Calculations on Gd4NiHf2O12 in P1, no. 1 with DFT-r2SCAN yield a shear modulus G of 84 GPa and a Young modulus of 218 GPa. With r2SCAN+rVV10, we obtain for HgCdSeS in R3m, no. 160 a shear modulus G of 14 GPa and a Young modulus of 39 GPa. With DFT-r2SCAN, we obtain for KU2Pt4 in Immm, no. 71 a shear modulus G of 32 GPa and a Young modulus of 87 GPa. Calculations on Y2ScIrS6 in P21/c, no. 14 with DFT-r2SCAN yield a shear modulus G of 45 GPa and a Young modulus of 116 GPa. With DFT-r2SCAN, we obtain for L12 titanium trialuminide in Pm-3m, no. 221 a shear modulus G of 79 GPa and a Young modulus of 194 GPa. Experiment gives TiAl3 (D0_22, I4/mmm) a Young's modulus of 215.7 GPa. Experiment gives TiAl3 (tI8, I4/mmm) a shear modulus of 93 GPa (polycrystal, average of single-crystal constants). Calculations on CsHf11Bi3 in P-3m1 with r2SCAN+rVV10 yield a shear modulus G of 14 GPa and a Young modulus of 38 GPa. With DFT-r2SCAN, we obtain for La3Si2 in R-3, no. 148 a shear modulus G of 25 GPa and a Young modulus of 63 GPa. With r2SCAN+rVV10, we obtain for orthorhombic CsPbCl3 in Pnma a shear modulus G of 8 GPa and a Young modulus of 21 GPa. In the lab, CsPbCl3 (cubic perovskite, Pm-3m) shows a shear modulus of 5.67 GPa (single crystal, 323 K, isotropic Hill average from single-crystal elastic constants, ultrasonic pulse). With DFT-r2SCAN, we obtain for Zr6O2N in P-31m a shear modulus G of 84 GPa and a Young modulus of 217 GPa. With DFT-r2SCAN, we obtain for CsSb2O4(PO4) in C2/m, no. 12 a shear modulus G of 49 GPa and a Young modulus of 124 GPa. Calculations on Ac2HfS5 in Pnma, no. 62 with DFT-r2SCAN yield a shear modulus G of 42 GPa and a Young modulus of 107 GPa. With DFT-r2SCAN, we obtain for LiPrSiO4 in I-4, no. 82 a shear modulus G of 59 GPa and a Young modulus of 153 GPa. With r2SCAN+rVV10, we obtain for SrMgZn3Se5 in P213 a shear modulus G of 22 GPa and a Young modulus of 58 GPa. With DFT-r2SCAN, we obtain for zinc monosulfide in R3m, no. 160 a shear modulus G of 36 GPa and a Young modulus of 93 GPa. Measurements on ZnS (phase not stated) find a shear modulus of 33 GPa (ceramic, 293 K, polycrystal average computed from measured single-crystal data) and a Young's modulus of 75 GPa (single crystal). Calculations on SnTa2SeS4 in P21/c, no. 14 with r2SCAN+rVV10 yield a shear modulus G of 24 GPa and a Young modulus of 61 GPa. With DFT-r2SCAN, we obtain for Ti3GeSi2 in Cmcm, no. 63 a shear modulus G of 91 GPa and a Young modulus of 226 GPa. With DFT-r2SCAN, we obtain for nickel monogermanide in Cmcm, no. 63 a shear modulus G of 43 GPa and a Young modulus of 118 GPa. With r2SCAN+rVV10, we obtain for Rb8PdI6 in Pm-3m a shear modulus G of 7 GPa and a Young modulus of 19 GPa. With DFT-r2SCAN, we obtain for CsLa8Zn4Ge3AsO9 in P21/m, no. 11 a shear modulus G of 42 GPa and a Young modulus of 108 GPa. With r2SCAN+rVV10, we obtain for MoTeS in Pnnm, no. 58 a shear modulus G of 31 GPa and a Young modulus of 77 GPa. With DFT-r2SCAN, we obtain for Ba4Ca8H21F3 in P-62m, no. 189 a shear modulus G of 28 GPa and a Young modulus of 70 GPa. Calculations on Hf7RuO16 in P1, no. 1 with DFT-r2SCAN yield a shear modulus G of 100 GPa and a Young modulus of 249 GPa. Calculations on Bi13O20 in R3, no. 146 with DFT-r2SCAN yield a shear modulus G of 33 GPa and a Young modulus of 82 GPa. Calculations on orthorhombic perovskite strontium hafnium oxide in Pnma, no. 62 with DFT-r2SCAN yield a shear modulus G of 97 GPa and a Young modulus of 243 GPa. Measurements on it find a shear modulus of 87.9 GPa (orthorhombic perovskite, ceramic, 298 K, 91% dense, ultrasonic pulse-echo) and a Young's modulus of 219.8 GPa (polycrystal).